r2SCAN+D4 predicts that bismuthinite (Bi2S3) (#62) has a hole mass in the lightest direction of 1.05 mₑ, a hole mass in the heaviest direction of 1.97 mₑ, a density-of-states mass of the holes of 2.85 mₑ, a holes' distance to the next band at their edge of 0.08 eV, a holes' least distance to the next band, among the states near their edge of 0.00 eV and a distance from the holes' edge to the other spin's of 0.00 eV.
strained cells' levels (r2SCAN, without spin-orbit coupling) gives Y2Sc2Te2Se3S2 (#2) (temperature: 600, bands: hse06, carriers: holes, doping: 19) a holes' deformation potential of 6.8 eV.
isotropic Eliashberg theory in r2SCAN predicts that YO (#166) has a superconducting temperature by isotropic Eliashberg theory of 0.0 K.
Boltzmann equation in r2SCAN+U gives AlCrMoO6 (#102) (temperature: 300) (remark: without scattering by spins) a mean lattice thermal conductivity in r2SCAN+U at 300 K of 16.7 W/(m K), a lattice thermal conductivity in its worst direction at 300 K by the Boltzmann equation in r2SCAN+U of 16.60 W/(m K) and a ratio of the best direction's lattice thermal conductivity to the worst's at 300 K by the Boltzmann equation in r2SCAN+U of 1.01.
Boltzmann equation in r2SCAN+U predicts that CuO (#10) (temperature: 300) has a mean width of the phonons, as a share of their frequency, in r2SCAN+U at 300 K of 0.9 % and a share of the lattice thermal conductivity that is tunnelling between modes at 300 K by the Boltzmann equation in r2SCAN+U of 2.32 %.
r2SCAN+U gives Mg4VO5 (#164) (temperature: 300) a share of the heat-carrying phonons' scattering that is by four-phonon collisions at 300 K by the Boltzmann equation in r2SCAN+U of 9.9 %, a free path beyond which half of the heat is carried at 300 K by the Boltzmann equation in r2SCAN+U of 27.5 nm and a rise in the lattice thermal conductivity in r2SCAN+U at 300 K with one isotope of each element of 10.5 %.
r²SCAN gives NaLuF4 (#141) a net magnetic moment of 0.00 μB per atom.
r2SCAN+rVV10 predicts that the (33-1) surface of CdBe2Te3 (Cc) has a surface energy of 0.47 J/m².
AMSET without the carriers' screening of phonons (r2SCAN's bands fitted to HSE06's, with spin-orbit coupling) predicts that GaSbTe (Pnma) (temperature: 600, bands: hse06, carriers: electrons, doping: 19) has a Seebeck coefficient with 10¹⁹ electrons per cm³ at 600 K by AMSET of -331 μV/K, a peak power factor with electrons at 600 K by AMSET of 30.0 μW/(cm K²), a peak power factor with electrons at 600 K by AMSET along the best axis of 67.6 μW/(cm K²), a ratio of the best axis's peak power factor with electrons at 600 K by AMSET to the worst axis's at that doping of 8.8 and a peak figure of merit with electrons at 600 K for an assumed lattice of 1.02.
r2SCAN+U predicts that YCuO3 (Pnma) has a net magnetic moment of 0.00 μB per atom.
r²SCAN gives the (3 2 1) ZnBe3Te4 surface (#217) (remark: perhaps lowered by a distortion) a surface energy of 0.59 J/m².
r²SCAN gives NaVO3 (#9) an electronic permittivity by r2SCAN of 5.12.
r2SCAN+rVV10 predicts that W4Al3B4 (#71) has a density of 11.51 g/cm³, an energy above competing phases of 18 meV/atom, a cohesive energy of 6.68 eV/atom and a states at Fermi level of 0.21 per eV per atom.
r²SCAN predicts that Dy2Au2In (P4/mbm) has a resistivity at 300 K of 49.2 μΩ cm.
r²SCAN predicts that Sc3B4S (#187) has a net magnetic moment of 0.00 μB per atom.
r²SCAN predicts that Pt2GaAl2Ge (#62) has a net magnetic moment of 0.00 μB per atom.
r²SCAN gives A15 Ti3Au a density of 8.59 g/cm³, an energy above competing phases of -112 meV/atom, a cohesive energy of 4.76 eV/atom and a states at Fermi level of 0.85 per eV per atom.
r2SCAN+rVV10 gives K2AgAu2 (Immm) a net magnetic moment of 0.00 μB per atom.
r2SCAN+rVV10 predicts that AuSbTe (#15) has a density of 9.06 g/cm³, an energy above competing phases of -35 meV/atom and a cohesive energy of 3.12 eV/atom.
r²SCAN gives the (11-22) hexagonal BaTiO3 surface a surface energy of 1.29 J/m².
HSE06 gives Bi2(SeO3)2(SeO4) (#15) a volume of 15.6 Å³ per atom. Experimentally, it has a volume of 14.59 Å³/atom (173 K, diffraction).
HSE06 predicts that Ba4In6O13 (#45) has a volume of 15.7 Å³ per atom. Measurements on it find a volume of 15.51 Å³/atom (diffraction).
Meep, on r2SCAN with the gap of HSE06 predicts that BaMg2N2 (P-3m1) has a wire-grid extinction ratio at 193 nm of 37.3 dB and a wire-grid transmittance at 193 nm of 25 %.
r²SCAN gives FeIr7 (#225) a formation energy of -0.07 eV per atom.
HSE06 predicts that CsSr2I5 (I4/mcm) has a theoretical least direct gap of 4.54 eV, a theoretical band gap with spin-orbit coupling of 4.30 eV, a density of 4.43 g/cm³ and an energy above competing phases of 21 meV/atom.
HSE06 gives CdZnO2 (#115) a theoretical least direct gap of 1.47 eV, a density of 6.24 g/cm³ and an energy above competing phases of 47 meV/atom.
r²SCAN gives Fe2CoNi5 (#139) a theoretical band gap of 0.00 eV.
r²SCAN predicts that wurtzite GaP (#186) has a bulk modulus of 87 GPa. As measured, GaP (zinc blende, F-43m) has a bulk modulus of 87.5 GPa (single crystal, single-crystal XRD in diamond anvil cell).
the bands' velocities (r2SCAN, with PBEsol's spin-orbit correction) predicts that TaWCN (#25) (spin-orbit: if heavy) has a plasma energy in r2SCAN, with any correction for spin-orbit coupling of 1.82 eV.
r²SCAN predicts that LaPtP (#198) has a formation energy of -1.48 eV per atom.
r²SCAN predicts that HfSi2O6 (#60) has a theoretical band gap of 6.04 eV.
r²SCAN gives YTiRuO6 (#14) a volume of 11.4 Å³ per atom.